Computed values

| compound | symmetry | method | result | measured |
|---|---|---|---|---|
| calcite-type vanadium borate | - | r²SCAN+U with independent particles and r²SCAN+U's gap, at long wavelengths | long-wave birefringence by independent particles 0.056; long-wave refractive index by independent particles 2.16 | - |
| orthorhombic SiP₄O₁₂ | Pbcn, #60 | DFT-r2SCAN | energy of formation -2.33 eV/atom | - |
| orthorhombic BeCdS₂ | Pna2₁, #33 | r²SCAN, an upper bound | depth of the polar well 194.4 meV per atom; barrier to reversing the polarisation 194.4 meV per atom | - |
| TaNiGe | Pnma | r²SCAN+rVV10 | calculated band gap 0.00 eV | - |
| BaCuScS3 | Cmcm | DD-r²SCANH with spin-orbit coupling | calculated band gap 1.96 eV | optical gap = 2.06 eV (at an unstated temperature, by diffuse reflectance, on a powder) |
| triclinic Zr₅Mg₂O₁₂ | P1̄, #2 | DD-r²SCANH with spin-orbit coupling | excess of the least direct gap over the band gap by DD-r2SCANH 0.02 eV | - |
| tetragonal Mg₄Te₃S | P4̄m2, #115 | r²SCAN+rVV10 | net moment 0.00 μB/atom | - |
| hexagonal In₂SrP₂ | P6₃/mmc, #194 | DFT-HSE06 | calculated band gap 1.02 eV | - |